PBEsol predicts that Cs2HgClBr3 (space group Immm) (-0.5% isotropic strain within the (100) plane) has a calculated band gap of 1.2 eV.
PBEsol gives MgLaAgSiGe (space group C2221) a calculated band gap of 0.0 eV.
WC predicts that HfGe3Si2N8 (space group R3m) has a calculated band gap of 1.8 eV.
PBEsol+D3 gives BaSrCu2Si2 (space group P-3m1) a calculated band gap of 0.0 eV.
HSE06 gives MgZnCd2Te4 (space group Cm) a calculated band gap of 1.9 eV.
DD-PBE0+SOC predicts that CaPbHfZrO6 (space group Cm) has a calculated band gap of 4.4 eV.
HISS gives TaNiTi2 (space group P4/mmm) a calculated band gap of 0.0 eV.
TASK predicts that Cd2Zn3S2Se3 (space group Imm2) (+0.5% isotropic strain within the (001) plane) has a calculated band gap of 2.5 eV.
LDA gives ordered Cd0.25Zn0.75O (space group R-3m) (at the lattice parameters of MgZn3O4) a calculated band gap of 0.6 eV. Experimentally, Cd0.25Zn0.75O (alloy, P63mc) has a band gap of 2.46 eV (film, near-band-edge luminescence).
HSE06 gives PbZn4SSe4 (space group I-4m2) a calculated band gap of 1.7 eV.
OFR2 predicts that Ti2NbSi2 (space group P4/mbm) (+1.5% uniaxial strain parallel to [110]) has a calculated band gap of 0.0 eV.
GW (G0W0@HSE06) predicts that BaSnTeO6 (space group P-6c2) (at the lattice parameters of BaGeTeO6) has a calculated band gap of 6.4 eV.